With PBEsol, we obtain for CsCuI<sub>3</sub> (P6<sub>3</sub>/mmc) an average volume per atom of 34.8 A^3/atom. With PBE, we obtain for AgWO<sub>3</sub> (Pm-3m) (remark: doubtful) a mean density of states in a window of roughly ±0.2 eV centred on E<sub>F</sub> of 0.229 states/eV per atom. Calculations on SnSi2O6 (C222) with r2SCAN yield a D<sub>calc</sub> of 3.091 g/cm³, a mean NN distance of 1.646 Å, a cell parameter a of 5.188 Å, a cell length b of 9.558 Å, a unit-cell parameter c of 5.869 Å and a mean bond length between the Sn site and its 4 nearest neighbours of 1.923 Å. Experiment gives ZnCu (Pm-3m) a bulk modulus of 116 GPa. With PBEsol, we obtain for beta′-ZnCu an incompressibility of 136 GPa. With PET-OMat-S (machine-learned potential), we obtain for MnFeF4 (Cmmm) an incompressibility of 86 GPa. With PBE, we obtain for Na<sub>2</sub>VF<sub>6</sub> (C2/m) a magnetization M of 0.11 μ_B/atom. Calculations on Li2ZrMoO6 (R3) with PBEsol yield an electron band mass of 2.69 m₀. Calculations on NbCo (Pm-3m) with PBEsol yield a mean density of states in a window of roughly ±0.2 eV centred on E<sub>F</sub> of 0.989 states/eV per atom, a mean magnitude of the group velocity on the Fermi surface of 3.137 10⁵ m/s, a spin polarization near E<sub>F</sub> of 8.96 % and a highest spin magnetic moment among all atomic sites of 1.368 Bohr magnetons. With r2SCAN, we obtain for MgCd<sub>2</sub>Zn<sub>3</sub>Se<sub>6</sub> (P31m) a calculated E<sub>g</sub>^dir of 1.642 eV. Calculations on ZrTiI<sub>8</sub> (P2) with MS2 yield a directionally averaged hole effective mass (harmonic mean) of 0.586 m₀. Experiment gives unstrained NaMnBi (PbFCl type, P4/nmm) an ordered moment of 4.58 μB (for Mn, extrapolated to 0 K). Calculations on NaMnBi (P4/nmm) (+0.75% biaxial strain in the (110) plane) with r2SCAN yield a directionally averaged hole effective mass (harmonic mean) of 0.249 m₀, a highest spin magnetic moment among all atomic sites of 4.198 Bohr magnetons, a strain energy of 0.481 meV/atom and an average of the two in-plane principal stresses (tension taken as positive) of 0.383 GPa. With r2SCAN, we obtain for MoReS<sub>2</sub>Se<sub>2</sub> (P-6m2) (under biaxial strain of -0.8% in the (0001) plane) a mean density of states in a window of roughly ±0.2 eV centred on E<sub>F</sub> of 0.341 states/eV per atom. With PBE, we obtain for CdPbSeTe (P3m1) an average volume per atom of 37.6 A^3/atom. With PBEsol, we obtain for Cu<sub>2</sub>InGaO<sub>4</sub> (C2/m) (pressurized to 5 GPa) an average volume per atom of 11.9 A^3/atom. With PBEsol, we obtain for Ag<sub>2</sub>Cu<sub>2</sub>SeTe (P4mm) a mean density of states in a window of roughly ±0.2 eV centred on E<sub>F</sub> of 0.132 states/eV per atom, a VRH shear modulus G of 12.85 GPa, an aggregate Young's modulus Y (VRH) of 36.70 GPa, a single-crystal elastic constant C11 of 115.9 GPa, a single-crystal elastic constant C12 of 60.65 GPa and a single-crystal elastic constant C13 of 73.13 GPa. With PBE, we obtain for Ge<sub>3</sub>Si<sub>13</sub> (Cm) a cell parameter a of 12.95 Å, a cell length b of 3.909 Å, a unit-cell parameter c of 13.53 Å, a D<sub>calc</sub> of 2.870 g/cm³, a mean NN distance of 2.377 Å and a conventional unit-cell parameter β of 100.0 °. In the lab, unstrained LaAlO3 (R-3c) shows a refractive index of 2 (single crystal, at 611 nm). In the lab, unstrained LaAlO3 (phase not stated) shows an electronic permittivity of 4. With PBEsol, we obtain for LaAlO<sub>3</sub> (Imma) (sheared by +2.25% between the [100] and [010] axes) a wavenumber of the lowest-lying optical phonon at the Brillouin zone centre (negative if imaginary) of 49.69 1/cm, a ⟨ε<sub>∞</sub>⟩ of 4.752 and a mean long-wavelength refractive index of 2.180. With PBEsol, we obtain for PtIrGe (F-43m) a D<sub>calc</sub> of 16.03 g/cm³, a mean NN distance of 2.492 Å, a cell parameter a of 5.755 Å and a mean bond length between the Ir site and its 8 nearest neighbours of 2.685 Å. With PBEsol, we obtain for Pt<sub>5</sub>B<sub>4</sub> (P6<sub>3</sub>/mmc) a mean density of states in a window of roughly ±0.4 eV centred on E<sub>F</sub> of 0.357 states/eV per atom. Calculations on RbSn<sub>2</sub>PCl<sub>6</sub> (P4/mmm) with PBE yield a formation enthalpy of -0.64 eV/atom. With PBEsol, we obtain for HfTi<sub>3</sub>O<sub>8</sub> (Immm) (under biaxial strain of +1.5% in the (001) plane) (remark: doubtful) an electron band mass of 1.02 m₀. Calculations on InGa<sub>2</sub>PAs<sub>2</sub> (Imm2) with GW (G0W0@PBE) yield a calculated energy band gap of 0.89 eV. Calculations on NbTaN<sub>2</sub> (P-6m2) (under biaxial strain of -0.5% in the (0001) plane) with PET-OMAD-S (machine-learned potential) yield an average volume per atom of 10.4 A^3/atom. With PET-OMat-S (machine-learned potential), we obtain for Ni<sub>2</sub>Pd<sub>2</sub>GeSi<sub>3</sub> (Pm) (remark: without LO-TO splitting) a highest-frequency Γ mode without LO–TO splitting of 370 1/cm. Calculations on WPdGe (P-62m) with PBE yield a D<sub>calc</sub> of 13.03 g/cm³, a mean NN distance of 2.498 Å, a cell parameter a of 6.326 Å, a unit-cell parameter c of 4.004 Å and a mean bond length between the W site and its 11 nearest neighbours of 2.878 Å. With PBEsol, we obtain for TaWCo<sub>6</sub> (P-6m2) (uniaxial strain ε = -2% along [0001]) a mean density of states in a window of roughly ±0.2 eV centred on E<sub>F</sub> of 0.933 states/eV per atom and an axial stress under uniaxial loading (tensile positive) of -9.692 GPa. With revPBE, we obtain for AuBO2 (R-3m) (remark: doubtful: it includes the strain energy of another functional's geometry) a formation enthalpy of -0.39 eV/atom. Calculations on CoPt<sub>2</sub>Fe (P4/mmm) (lattice fixed to that of CoNi<sub>2</sub>Fe) with PBE yield a density of states at the Fermi energy of 0.762 states/eV per atom, a mean magnitude of the group velocity on the Fermi surface of 3.929 10⁵ m/s, a spin polarization near E<sub>F</sub> of -3.58 % and a highest spin magnetic moment among all atomic sites of 2.662 Bohr magnetons. Experimentally, MgSiAs2 (I-42d) has an optical gap of 1.83 eV (at an unstated temperature). With PBEsol, we obtain for chalcopyrite MgSiAs<sub>2</sub> (I-42d) a calculated E<sub>g</sub>^dir of 1.061 eV. With PET-OMat-S (machine-learned potential), we obtain for Pb<sub>2</sub>FeNbO<sub>6</sub> (P4/mmm) (sheared by +3% between the [001] and [100] axes) a strain energy of 2.225 meV/atom and a shear stress τ of 1.924 GPa. Calculations on Hf<sub>2</sub>ZrTiO<sub>8</sub> (C222) with rev-vdW-DF2 yield a calculated E<sub>g</sub>^dir of 3.009 eV. Calculations on Ge2SiC (Pmm2) with PBE yield a mean density of states in a window of roughly ±0.4 eV centred on E<sub>F</sub> of 0.134 states/eV per atom.